Compound & Symmetry & System & experiment & Functional & Result \\
\hline
LiNiNbO$_4$ & P4$_3$22, No. 95 & - & - & r2SCAN+U & K$_0$ 110 GPa \\
HfZnAl & Imma & (011) surface & - & DFT (r2SCAN) & energy of hydrogen adsorption with the regularized-restored SCAN (r²SCAN) functional -0.748 eV \\
Fe$_2$SiO$_4$ & R3m, No. 160 & - & Fe2SiO4 (Pnma): Young's modulus 141 GPa (296 K, from the bulk modulus and Poisson's ratio measured by Chung); Fe2SiO4 (fayalite, Pnma): shear modulus 51 GPa (298 K, polycrystalline average) & DFT (r2SCAN) & shear modulus 78 GPa; Young's modulus of elasticity 209 GPa \\
LaCu4AlH & Pm & no spin & - & DFT (r2SCAN) & mass per unit volume 7.09 g cm⁻³; cohesive energy E$_c$ 3.90 eV/atom; electronic density of states at the Fermi level N(E$_F$) 0.432 per eV per atom \\